## Pb2CdS3 (Immm)
MACE-MPA-0 (machine-learned potential) results
volume per atom: 25.0 Å³ per atom

## Al3GaSb2Bi2 (Fmm2), -1% uniaxial strain along [010]
HSE results
volume per atom: 30.4 Å³ per atom

## HfSiC2 (Pmc21)
B3LYP results
calculated band gap Eg: 1.48 eV

## Mg3Ca (Pm-3m), on the lattice of Mg3Y
WC results
remark: without LO-TO splitting
top zone-centre optical mode: 251 cm-1

## Cd3Zn4S7 (R3m)
PET-OMat-S (machine-learned potential) results
volume per atom: 22.7 Å³ per atom

## Pb2Sn2Se2STe (Cm), +1% biaxial strain in the (001) plane
HSE results
a-axis lattice constant: 14.58 Å
b lattice parameter: 4.367 Å
c: 7.440 Å
mass density: 6.878 g/cm³
shortest Pb–neighbor distance in the first coordination shell: 2.905 Å
first-shell Pb bond distance (max.): 3.340 Å

## MnAgZnIn (P4mm), -2.25% uniaxial strain along [110], other dimensions held
PBEsol+DMFT results
highest long-lived on-site d-electron moment in the paramagnetic (PM) phase: 3.232 μ_B
largest instantaneous d-shell magnetic moment: 3.421 μ_B

## RhNi (P4/mmm)
r²SCAN results
density of states within about 0.2 eV of the Fermi energy: 1.416 states/eV per atom
mean carrier speed at the Fermi energy: 3.530 10⁵ m/s

## LuAgSe2 (P2/m)
GGA-PBEsol results
remark: without LO-TO splitting
top zone-centre optical mode: 202 cm-1

## Ir2Al2Ge (P-3m1)
r²SCAN results
lowest q = 0 optical phonon frequency ν_opt (minus sign if imaginary): 121.1 cm-1

## BiInS3 (P21/m), +1.6% biaxial strain in the (010) plane, other dimensions held
HSE results
calculated band gap Eg: 2.06 eV
measured: BiInS3 (Pnma): band gap 1.3 eV (film, 500 nm, optical absorption)

## NaAg2TiF7 (Cm)
TASK results
remark: doubtful
electron band mass: 4.43 m_0

## TiNH (F-43m)
rev-vdW-DF2 results
lowest q = 0 optical phonon frequency ν_opt (minus sign if imaginary): -250.6 cm-1

## Sn2TiS3Se3 (P3m1), at 2 GPa
sX-LDA results
calculated band gap Eg: 0.64 eV

## Cs2KMoBr3F3 (Fmm2)
HSEsol results
highest zone-center phonon frequency of the computed cell: 489.6 cm-1
maximum site-projected spin moment: 1.872 μ_B

## SrTa2O6 (strontium metatantalate) (C2/m)
r2SCAN+D3(BJ) results
static dielectric constant: 12.1
measured: SrTa2O6 (phase not stated): static permittivity 110

## Ba3Lu4O9 (R3), -0.75% uniaxial strain along [1-100]
r²SCAN results
remark: without LO-TO splitting
top zone-centre optical mode: 687 cm-1

## C15 NbCr2 (Fd-3m), +1.5% biaxial strain in the (001) plane
DFT-LDA results
density of states within about 0.2 eV of the Fermi energy: 1.173 states/eV per atom
strain energy per atom: 4.409 meV atom⁻¹
avg. in-plane stress (+ = tension): 3.591 GPa

## WPt2Cu (P4/mmm)
PET-OMAD-S (machine-learned potential) results
remark: without LO-TO splitting
top zone-centre optical mode: 211 cm-1

## AgGaTe2 (I-42d), +3% biaxial strain in the (110) plane, other dimensions held
r²SCAN results
remark: without LO-TO splitting
top zone-centre optical mode: 187 cm-1

## Cs2PbClI3Br2 (Fmm2)
HSE results
calculated band gap Eg: 0.61 eV

## RbCsAg3AuSb2 (Cm)
optB86b-vdW results
E_form: -0.12 eV atom⁻¹

## Sc2GeSe (R-3m)
HSE results
density of states within about 0.2 eV of the Fermi energy: 0.125 states/eV per atom

## Ca2HfNbN4 (P2/m)
GGA-PBEsol results
remark: without LO-TO splitting
top zone-centre optical mode: 622 cm-1

## Zr4AuGe (I422)
GGA-PBEsol results
density of states within about 0.2 eV of the Fermi energy: 1.134 states/eV per atom
VRH shear modulus G: 43.12 GPa
Young's modulus (Voigt–Reuss–Hill average): 116.3 GPa
elastic stiffness coefficient c11: 177.7 GPa
elastic stiffness coefficient c12: 110.0 GPa
elastic stiffness coefficient c13: 105.0 GPa

## SrHfIrAl (F-43m)
r²SCAN results
remark: without LO-TO splitting
top zone-centre optical mode: 270 cm-1

## Sn5Pb3O12 (P1)
DFT-LDA results
remark: doubtful: it includes the strain energy of another functional's geometry
energy of mixing ΔE_mix (reference states: Pb2O3 and Sn2O3, both in space group P21/c): 57.64 meV atom⁻¹

## Y2Cu3In (Cm)
r2SCAN+SOC results
E_form: -0.33 eV atom⁻¹

## YTiRuAg (P4mm)
PET-MAD-S 1.6 (machine-learned potential) results
lowest q = 0 optical phonon frequency ν_opt (minus sign if imaginary): 85.65 cm-1

## Cd2Hg2STe3 (R3m)
Stillinger-Weber (force field) results
elastic stiffness coefficient c44: 17.14 GPa
νH: 0.322
isotropic aggregate VP: 3.252 km/s
aggregate shear-wave velocity VS: 1.667 km/s
θD from elastic constants: 176.2 K

## alpha-lead dioxide (Pbcn), -1% uniaxial strain along [100]
PET-OMAD-S+D3(BJ) (machine-learned potential) results
remark: without LO-TO splitting
top zone-centre optical mode: 603 cm-1
measured: unstrained PbO2 (P42/mnm): highest zone-centre phonon 653 cm⁻¹ (Raman)

## Sn2TiS2Se4 (P-3m1), -1.5% biaxial strain in the (0001) plane
rVV10 results
volume per atom: 24.2 Å³ per atom